First-principles data

| formula | space group | system | experiment | functional | remark | result |
|---|---|---|---|---|---|---|
| TiPd | P4/mmm | (110) surface, 9.9 Å film | - | HSE | - | density of states within about 0.2 eV of the Fermi energy 1.023 states/eV per atom |
| BSe | P-3m1 | freestanding sheet, 1-layer slab | - | rVV10 | - | ionisation energy 5.87 eV |
| Ni2CuAl | Pmmm | - | Ni2CuAl (alloy, Pm-3m): formation enthalpy -155.6 kJ/mol (high-temperature direct reaction calorimetry) | GGA-PBEsol | - | E_f -0.37 eV atom⁻¹ |
| Li2TiN2 | P-3m1 | (11-20) surface, 4.6 Å film | - | GGA-PBEsol | - | calculated minimum direct band gap 0.818 eV |
| BaCu2O2 | I41/amd | K(Ba), on 1 of 6 sublattice sites | - | GGA-PBEsol | doubtful: it relaxed to a cell whose proportions differ from the given one's by over 8% | energy of substitution 2.67 eV |
| Ca3Pd2Ag7 | R-3m | Co substituting for Pd, 25% Co | - | N12 | - | density of states within about 0.4 eV of the Fermi energy 0.559 states/eV per atom; near-EF spin polarization -23.57 %; total magnetic moment per cell 1.329 μB; highest spin magnetic moment among all atomic sites 1.456 μB |
| BaGa3Al | I4mm | (100) surface, film thickness 6.8 Å | - | r²SCAN | - | density of states within about 0.2 eV of the Fermi energy 0.549 states/eV per atom |
| NaCl-type SnSe | - | - | a = 6.02 Å (halite, 298 K) | GGA-PBEsol | - | unit cell dimension a 5.945 Å |
| Cu2ZnGeS2Se2 | Fmm2 | Cu(S)⁰, pure-element reservoirs, 40-atom supercell | - | MACE-MPA-0 (machine-learned potential) | - | E_form 2.56 eV |
| Nb6Mn5Ru | Immm | Vac(Nb)⁰ (next to 7 Mn, 6 Nb and 1 Ru), pure-element reservoirs, 24-atom supercell | - | N12 | doubtful: it includes the strain energy of another functional's geometry | E_form 3.82 eV |
| Mg6LaCu2 | P4/mmm | Vac(Mg)⁰ (site 3 of 3), calculated in a cell of 72 atoms | - | r²SCAN | - | displacement d_max of the most displaced host atom 0.145 Å |
| Sr2CdO3 | Imm2 | Cd(i)⁰, pure-element reservoirs, 30-atom supercell | - | MACE-MPA-0 (machine-learned potential) | doubtful | E_form 2.75 eV |
| RhCu7 | Fm-3m | Vac(Cu)⁰ (next to 10 Cu and 2 Rh), 32-atom cell, Rh-rich growth conditions | - | HSE | doubtful: it includes the strain energy of another functional's geometry | E_form 1.24 eV |
| TaNbRu5Co | P4/mmm | neutral Ru vacancy (next to 4 Nb and 8 Ru), 32-atom cell, from the pure elements | - | r2SCAN+rVV10+SOC | - | E_form 2.48 eV |
| HfTiGe | I4/mmm | - | - | HSE | - | density of states within about 0.4 eV of the Fermi energy 0.683 states/eV per atom |
| ZrS | P4/nmm | Bi(Zr), on 1 of 16 sublattice sites | - | r2SCAN+SOC | - | energy of substitution 3.73 eV |
| Zr5Zn | P4/mmm | - | - | GGA-PBEsol | - | E_f -0.08 eV atom⁻¹ |
| Fe | - | (0001)-oriented film, ~8 Å thick, outermost Fe replaced by Ni | - | GGA-PBEsol | doubtful | highest spin magnetic moment among all atomic sites 2.305 μB |
| Zr4FeRu3Co16 | P-43m | - | - | r²SCAN | - | volume per atom 12.9 Å³/atom |
| Al3PAsSb | C222 | P(As)⁰, pure-element reservoirs, 72-atom supercell | - | HSE | doubtful: it includes the strain energy of another functional's geometry | E_form -0.07 eV |
| Ag8Ge | - | (100) film, about 9 Å thick, with Li for the outermost Ag | - | r²SCAN | doubtful | density of states within about 0.2 eV of the Fermi energy 0.421 states/eV per atom |
| V2RhGa | I4/mmm | - | - | GGA-PBEsol | without LO-TO splitting | ω_max(Γ) 311 cm^-1 |
| SrMgZnGa2 | I-4m2 | - | - | HSE | - | density of states within about 0.2 eV of the Fermi energy 0.341 states/eV per atom |
| fluorite-type AuAl2 | - | Ni(Au), on 1 of 8 sublattice sites | - | vdW-DF-C09 | - | density of states within about 0.4 eV of the Fermi energy 0.307 states/eV per atom |
| Hf3Zr2CN4 | C2/m | Pb(Zr), on 1 of 6 sublattice sites | - | HSE | - | density of states within about 0.4 eV of the Fermi energy 0.217 states/eV per atom |
| GaAl3N3P | Cm | Mg(Al) (site 4 of 6), on 1 of 18 sublattice sites | - | HSE | doubtful: it includes the strain energy of another functional's geometry | energy of substitution 0.70 eV |
| ZnHgSe2 | Cm | - | - | MACE-MPA-0 (machine-learned potential) | - | Hill-averaged shear modulus GH 16.71 GPa; Young's modulus (Voigt–Reuss–Hill average) 44.80 GPa; frequency of the highest optical mode at Γ in the computed cell 191.5 cm^-1; energy relative to the composition-weighted average of ZnSe and HgSe in their P63mc forms 22.93 meV/atom; ν (Hill average) 0.340; polycrystalline longitudinal elastic wave velocity vl 3.263 km s⁻¹ |
| Ca6AuSb2 | P-62m | (10-10) surface, film thickness 7.1 Å | - | r2SCAN+SOC | doubtful: it includes the strain energy of another functional's geometry | surface energy per unit area 0.62 J/m^2 |
| Ni3Ga2Al | P-3m1 | - | - | r2SCAN+rVV10 | - | volume per atom 11.7 Å³/atom |
| K2HfH2F4 | Amm2 | - | - | HSE | doubtful | directionally averaged hole effective mass (harmonic mean) 2.711 m₀ |
| Ag5ZnAs | P4/mmm | - | - | GGA-PBEsol | doubtful: it relaxed to a cell whose proportions differ from the given one's by over 8% | density of states within about 0.4 eV of the Fermi energy 0.340 states/eV per atom |
| MgZnSe2 | Pmn21 | (100) surface, film thickness 4.1 Å | - | HSE06+BSE | - | lowest direct exciton binding energy 1.266 eV; energy of the first bright exciton 2.487 eV |